WC run on Ag2SbTe in P-6m2 finished: atomic volume = 23.7 Å³ per atom
r2SCAN+D4 run on 15R-ZnS, +4.5% (0001) biaxial strain finished: atomic volume = 20.6 Å³ per atom [observed: unstrained ZnS (15-layer polytype, R3m): volume = 19.85 Å³/atom (diffraction)]
DFT-PBEsol run on CsCoS2 in #71, -1.2% uniaxial strain parallel to [001] finished: atomic volume = 25.6 Å³ per atom
DFT-r2SCAN run on Be3Zn3S2Se4 in #8 finished: atomic volume = 18.9 Å³ per atom
EAM (force field) run on NiCuAl2 in #119 (remark: doubtful: it relaxed to a cell whose proportions differ from the given one's by over 8%) finished: atomic volume = 14.3 Å³ per atom
DFT-r2SCAN run on TaV2W2Mo in #38 finished: atomic volume = 15.3 Å³ per atom
DFT-PBEsol run on B19 MoRh in #51 finished: atomic volume = 14.2 Å³ per atom
SevenNet-0 (machine-learned potential) run on SrSWO6 in #143 finished: atomic volume = 15.2 Å³ per atom
PET-OMat-S (machine-learned potential) run on ordered MgSe0.25Te0.75 in #65 finished: atomic volume = 25.2 Å³ per atom
PET-MAD-S 1.6 (machine-learned potential) run on Ca2MgTe3 in #164 finished: atomic volume = 30.4 Å³ per atom
DFT-r2SCAN run on ordered Hg0.25Zn0.75Te in #215 finished: atomic volume = 30.2 Å³ per atom
PET-MAD-S 1.6 (machine-learned potential) run on Zn3SeTe2 in #186 finished: atomic volume = 26.6 Å³ per atom